Simulation summary

DFT-r2SCAN run on La6Mg2CoN [I4/m] finished: volume = 30.1 Å³/atom
DFT-r2SCAN run on Mn2Fe [P-62m] finished: volume = 13.9 Å³/atom
DFT-r2SCAN run on PtZr3O [Cmcm] finished: volume = 17.1 Å³/atom
r2SCAN+rVV10 run on PuMgCsSe3 [Cmcm] finished: volume = 32.1 Å³/atom
r2SCAN+U run on TiKCs2F6 [Immm] finished: volume = 18.9 Å³/atom; vs measured: TiKCs2F6 (Fm-3m): volume = 18.93 Å³/atom (diffraction)
DFT-r2SCAN run on In2Zn2Pt4Ba3 [P-3m1] finished: volume = 26.5 Å³/atom
r2SCAN+rVV10 run on KTaH2Cl8 [P-1] finished: volume = 25.1 Å³/atom
r2SCAN+rVV10 run on Sn2AgRbBr6 [R3] finished: volume = 34.6 Å³/atom
DFT-r2SCAN run on ZnIrLa [Pnma] finished: volume = 20.7 Å³/atom
DFT-r2SCAN run on Pt12SrB6 [R-3m] finished: volume = 14.8 Å³/atom
r2SCAN+U run on CeBaO2Cl [P4mm] finished: volume = 25.2 Å³/atom
DFT-r2SCAN run on CaAgAu [Imm2] finished: volume = 22.6 Å³/atom